{"formula": "B2 AgCl", "xc": "WC", "mean atomic volume [Å³/atom]": 18.5, "experimental value": "AgCl (Fm-3m): volume = 21.33 Å³/atom (diffraction)"}
{"formula": "LaHO₂", "sg": "P2₁/m", "xc": "r2SCAN meta-GGA", "mean atomic volume [Å³/atom]": 13.4}
{"formula": "W₂Mo₂SSe₇", "sg": "P3m1", "case": "-0.5% biaxial strain parallel to (0001)", "xc": "GFN1-xTB (tight binding)", "mean atomic volume [Å³/atom]": 18.9}
{"formula": "Nb5C2N3", "sg": "Immm", "case": "+2.4% biaxial strain in the (001) plane", "xc": "DFT (PBE)", "mean atomic volume [Å³/atom]": 11.3}
{"formula": "NaNiO₂", "sg": "P2₁/c", "case": "+1% biaxial strain parallel to (001)", "xc": "DFT (PBEsol)", "mean atomic volume [Å³/atom]": 9.9, "experimental value": "unstrained NaNiO2 (C2/m): volume = 9.98 Å³/atom (diffraction)"}
{"formula": "Cs₂AuGaI₆", "sg": "P4/mmm", "xc": "DFT (PBE)", "mean atomic volume [Å³/atom]": 40.7}
{"formula": "CoNiAu₂Sn₄", "sg": "C2/m", "xc": "SevenNet-l3i5 (machine-learned potential)", "mean atomic volume [Å³/atom]": 20.1}
{"formula": "In", "sg": "I-43d", "case": "-2% biaxial strain in the (001) plane", "xc": "r2SCAN meta-GGA", "mean atomic volume [Å³/atom]": 26.2, "experimental value": "unstrained In (I4/mmm): volume = 26.02 Å³/atom (diffraction)"}
{"formula": "Au₂PdIn₃Sn₆", "sg": "Cm", "case": "+1.5% biaxial strain parallel to (100)", "xc": "PET-OMAD-S (machine-learned potential)", "mean atomic volume [Å³/atom]": 25.0}
{"formula": "Zn2STe", "sg": "P3m1", "xc": "r2SCAN meta-GGA", "mean atomic volume [Å³/atom]": 24.0}
{"formula": "cubic CaCoO₃", "case": "external pressure of 12 GPa", "xc": "DFT (PBEsol)", "mean atomic volume [Å³/atom]": 9.6}
{"formula": "Ti₂MoFe", "sg": "P2/m", "case": "+2% [001] uniaxial strain", "xc": "EAM (force field)", "mean atomic volume [Å³/atom]": 15.5}
{"formula": "RbSb₂", "sg": "Fd-3m", "xc": "DFT (PBEsol)", "mean atomic volume [Å³/atom]": 32.4}
{"formula": "rutile GeO₂", "sg": "P4₂/mnm", "xc": "rigid-ion Morse (force field)", "mean atomic volume [Å³/atom]": 9.4, "experimental value": "volume = 9.21 Å³/atom (diffraction)"}
{"formula": "Cd₃BeS₃Se", "sg": "R3m", "xc": "SevenNet-0 (machine-learned potential)", "mean atomic volume [Å³/atom]": 23.5}
{"formula": "B₇N₆P", "sg": "I-4m2", "case": "+1.5% biaxial strain parallel to (001)", "xc": "PET-OMAD-S (machine-learned potential)", "mean atomic volume [Å³/atom]": 6.7}
{"formula": "Ga₅AlP₅Sb", "sg": "P3m1", "xc": "GFN1-xTB (tight binding)", "mean atomic volume [Å³/atom]": 23.3}
{"formula": "V₂WTa₂C₅", "sg": "R-3m", "xc": "rev-vdW-DF2", "mean atomic volume [Å³/atom]": 10.1}
{"formula": "anatase TiO₂", "sg": "I4₁/amd", "xc": "PET-MAD-S 1.6 (machine-learned potential)", "mean atomic volume [Å³/atom]": 11.3, "experimental value": "volume = 12.01 Å³/atom (diffraction)"}
{"formula": "PbSi₂Ge₃", "sg": "P3m1", "case": "+2.25% biaxial strain parallel to (0001)", "xc": "DFT (PBE)", "mean atomic volume [Å³/atom]": 26.2}
{"formula": "CrMnPGe", "sg": "Cm", "case": "-3% uniaxial strain along [100]", "xc": "DFT (PBEsol)", "remark": "doubtful", "mean atomic volume [Å³/atom]": 12.2}
{"formula": "AgCuS", "sg": "Cmcm", "xc": "PET-OMat-S (machine-learned potential)", "mean atomic volume [Å³/atom]": 18.9, "experimental value": "volume = 18.00 Å³/atom (diffraction)"}
{"formula": "Pt4GeSi3", "sg": "Pm", "case": "+0.5% uniaxial strain along [010]", "xc": "DFT (PBE)", "mean atomic volume [Å³/atom]": 15.8}
{"formula": "Cu₂O", "sg": "Pn-3m", "xc": "DFT-LDA", "mean atomic volume [Å³/atom]": 12.2, "experimental value": "volume = 12.97 Å³/atom (diffraction)"}